{"formula": "WRu3Ga2", "sg": "Cmcm", "case": "no spin", "xc": "DFT (r2SCAN)", "enthalpy of formation [eV atom⁻¹]": -0.31}
{"formula": "SnZnTb", "sg": "P6_3mc", "xc": "DFT (r2SCAN)", "elastic shear modulus [GPa]": 40, "modulus of elasticity in tension [GPa]": 101}
{"formula": "NiLaSb2", "sg": "P4/nmm", "xc": "DFT (r2SCAN)", "calculated density [g/cc]": 7.43, "energy relative to competing phases [meV per atom]": 43, "cohesive energy of the solid [eV atom⁻¹]": 4.27, "DOS(EF) [per eV per atom]": 0.66}
{"formula": "ReCrWP", "sg": "I-42m", "xc": "DFT (r2SCAN)", "net magnetization [μ_B/atom]": 0.00}
{"formula": "MnCuLiF6", "sg": "P4_2nm", "xc": "DFT (r2SCAN)", "enthalpy of formation [eV atom⁻¹]": -2.58}
{"formula": "ZrGeTe4", "sg": "Cmc2_1", "xc": "r2SCAN+D4", "enthalpy of formation [eV atom⁻¹]": -0.60}
{"formula": "BaLi2Te2", "sg": "P-3m1", "xc": "DFT (r2SCAN)", "enthalpy of formation [eV atom⁻¹]": -1.55}
{"formula": "CrScF6", "sg": "Fm-3m", "xc": "DFT (r2SCAN)", "net magnetization [μ_B/atom]": 0.00}
{"formula": "Be4Au3Cu3Ir2", "sg": "P4/mmm", "xc": "DFT (r2SCAN)", "net magnetization [μ_B/atom]": 0.00}
{"formula": "CoCa2O2Br2", "sg": "P3m1", "xc": "r2SCAN+U+rVV10", "enthalpy of formation [eV atom⁻¹]": -2.10}
{"formula": "Li2TiSiO5", "sg": "P-1", "xc": "DFT (r2SCAN)", "net magnetization [μ_B/atom]": 0.00}
{"formula": "Li2UO4 (lithium uranate)", "sg": "C2/m", "xc": "DFT (r2SCAN)", "net magnetization [μ_B/atom]": 0.00}
{"formula": "Sr2Sb2O2S3", "sg": "C2/m", "xc": "hybrid DFT (HSE06)", "calculated band gap Eg [eV]": 1.65, "measured": "Sr2Sb2O2S3 (P21/c): band gap 2.44 eV (powder, diffuse reflectance)"}
{"formula": "Sn2Pd4HfTm", "sg": "R-3m", "xc": "DFT-PBE", "V/N [Å³ per atom]": 18.7}
{"formula": "AlCdLa3S7", "sg": "P6_3", "xc": "r2SCANh", "V/N [Å³ per atom]": 23.5}
{"formula": "Fe2MnLi3F12", "sg": "P2_12_12", "xc": "r2SCAN+U", "V/N [Å³ per atom]": 10.8}